Formula & Symmetry & Theory & Computed band-gap energy [eV] & experimental value \\
\hline
ZnSbO2Br & P4mm, #99 & HSE06 & 2.97 & - \\
Sr2PCl & I4_1/amd, #141 & r²SCAN+rVV10 & 1.35 & - \\
tungsten(VI) oxide & Pnma, #62 & HSE06 & 2.60 & WO3 (phase not stated): band gap = 2.8 eV (orthorhombic) \\
La-Ru-Al compound La2Ru2Al & P4/mbm, #127 & r²SCAN & 0.00 & - \\
palladium lead germanide (Pd2Pb2Ge) & I4/mmm, #139 & r²SCAN+rVV10 & 0.00 & - \\
magnesium zinc oxide (MgZnO2) & P4/mmm, #123 & an optimally tuned hybrid with spin-orbit coupling & 4.64 & Mg0.5Zn0.5O (alloy): band gap = 4.5 eV (film, metastable solid solution) \\
rubidium bismuth oxide (RbBiO2) & C2/c, #15 & r²SCAN+rVV10 & 2.31 & - \\
Ti2Fe3OsSi2 & R3m & TASK & 0.74 & - \\
thorium disilicide & P6/mmm, #191 & r²SCAN+rVV10 & 0.00 & band gap = 0 eV (β, a metal, no gap) \\
Ga4SbAs3 & P222_1, #17 & r²SCAN+rVV10 & 0.64 & GaAs0.75Sb0.25 (alloy, F-43m): band gap = 1.08 eV (film, 300 K, photoemission) \\
LiInO2 & I41/amd & HSE06 & 3.45 & optical gap = 4.0 eV (from a Tauc plot, at an unstated temperature, by diffuse reflectance, on a powder) \\
CaLu2CF4 & R-3m, #166 & r²SCAN & 1.82 & - \\
potassium calcium phosphide (KCaP) & P4/nmm, #129 & HSE06 & 2.48 & - \\
mercury molybdenum oxide (Hg3MoO6) & R-3, #148 & r²SCAN+rVV10 & 0.71 & - \\
ilmenite sodium bismuthate & R-3, #148 & r²SCAN & 1.72 & band gap = 2.53 eV \\
BaSeS & C2/m, #12 & r²SCAN+rVV10 & 1.70 & - \\